Calculated properties

InAl4As2Sb3 (Cm), -1% uniaxial strain along [010] by CAM-B3LYP -> computed E_g (direct) 4.335 eV
ScIn3AlN5 (R3m), uniaxial [1-100] strain of +3% by TM -> computed E_gap 0.41 eV
ZnGeN2 (I-42d) by TASK -> computed E_g (direct) 2.599 eV [lab value: ZnGeN2 (Pna21): band gap 3.2 eV (powder, diffuse reflectance at room temperature)]
Y2Fe2CSi2 (C2/m), 6 GPa by DFT-r2SCAN -> unit-cell parameter a 10.39 Å, unit-cell parameter b 3.874 Å, c 6.637 Å, volumetric mass density 5.781 g/cm3, average distance from each atom to its closest neighbor 2.120 Å, shortest Y–neighbor distance in the first coordination shell 2.532 Å
Mg3AgZn2 (P4/mmm) by DFT-r2SCAN -> computed E_gap 0.00 eV
W2Ta2S7Se (P3m1) by DFT (LDA) -> mean density of states in a window of roughly ±0.4 eV centred on E_F 0.345 states/eV per atom
Mg3BN3 (P63/m) by DFT-HSE06 -> computed E_gap 3.21 eV
PCl3 (P63), 1.5 GPa by PET-MAD-S 1.6+D3(BJ) (machine-learned potential) -> lowest optical-branch frequency at the BZ center (negative for an imaginary mode) 63.67 1/cm
L12 Ni3Sn (Pm-3m) by PET-OMAD-S (machine-learned potential) -> volume per atom 12.4 Å3/atom [lab value: volume 13.03 Å³/atom (diffraction)]
VMoF6 (R-3), uniaxial [11-20] strain of +1.5% by DFT-HSE06 -> magnetic moment per atom 0.62 μB/atom
Ti2CoGa3 (P4/mmm) by DFT-PBEsol -> computed E_gap 0.00 eV
VZn3Cu2 (P4/mmm) by DFT-r2SCAN -> volume per atom 12.7 Å3/atom
ZnN6 (P21/c) by HSE06+D3(BJ) -> computed E_gap 4.93 eV
Ti3Se (R-3c) by vdW-DF2 -> volume per atom 20.1 Å3/atom
Ir3In2Al (P4/mmm), +3.6% biaxial strain in the (001) plane, other dimensions held by PET-OMat-S (machine-learned potential) -> ΔE vs. the undeformed cell 47.72 meV atom⁻¹, average in-plane stress (tensile positive) 12.14 GPa
Zn4BiTeSBr (I-4m2) by rVV10 -> volume per atom 24.5 Å3/atom